hybrid DFT (HSE06) run on rhombohedral RbN3 (#166), lattice parameters set to KN3 values finished: calculated minimum direct energy gap = 5.783 eV
N12-SX run on orthorhombic HfSr2O4 (#55) finished: calculated minimum direct energy gap = 5.227 eV
HSE06+D3(BJ) run on rhombohedral ZnSiN2 (#160), 5 GPa finished: calculated minimum direct energy gap = 2.226 eV
hybrid DFT (HSE06) run on α-MgSO4, 2.5 GPa finished: calculated minimum direct energy gap = 8.103 eV
DD-r2SCANH run on MgTiO3 (Cmcm), on the lattice of MgSiO3 finished: calculated minimum direct energy gap = 4.003 eV [experiment: unstrained MgTiO3 (R-3): band gap = 3.7 eV (298 K)]
SCAN run on hexagonal ZnRbAs (#187) finished: calculated minimum direct energy gap = 0.580 eV
hybrid DFT (HSE06) run on trigonal HgCd5STe5 (#156) finished: calculated minimum direct energy gap = 0.854 eV
DFT (PBEsol) run on triclinic Sc2Hg2Cu2TeS5 (#1) finished: calculated minimum direct energy gap = 0.648 eV
rVV10 run on trigonal Pt2SnS4Se2 (#156), +3% [1-100] uniaxial strain, lateral dimensions fixed (remark: doubtful: the gap is so narrow that the bands may be crossed or inverted) finished: calculated minimum direct energy gap = 0.741 eV
HSE06+D3(BJ) run on MgTl2Se4 (R-3m) finished: calculated minimum direct energy gap = 0.681 eV
GW (G₀W₀@HSE06) run on orthorhombic ZrBaF6 (#67), under biaxial strain of -1.5% in the (001) plane finished: calculated minimum direct energy gap = 11.22 eV
HISS run on trigonal Pt2ZrS2Se4 (#156), shear strain of +4.5% between the [11-20] and [1-100] directions (remark: doubtful) finished: calculated minimum direct energy gap = 0.943 eV
hybrid DFT (HSE06) run on rhombohedral GaRbC2O6 (#148) finished: calculated minimum direct energy gap = 6.470 eV, G_Hill = 30.74 GPa, E_Hill = 78.87 GPa, elastic stiffness coefficient c11 = 156.1 GPa, elastic stiffness coefficient c12 = 39.17 GPa, elastic stiffness coefficient c13 = 34.95 GPa
hybrid DFT (HSE06) run on CaInAlS4 (Cmcm) finished: calculated minimum direct energy gap = 2.550 eV
hybrid DFT (HSE06) run on gamma-TaNO, under biaxial strain of +2.4% in the (100) plane, other dimensions fixed finished: calculated minimum direct energy gap = 3.323 eV [experiment: unstrained TaNO (C2/m): smallest direct gap = 2.59 eV (powder, optical)]
DD-RSH-CAM run on trigonal PdV2BaO8 (#147), under biaxial strain of +2% in the (11-20) plane finished: calculated minimum direct energy gap = 4.505 eV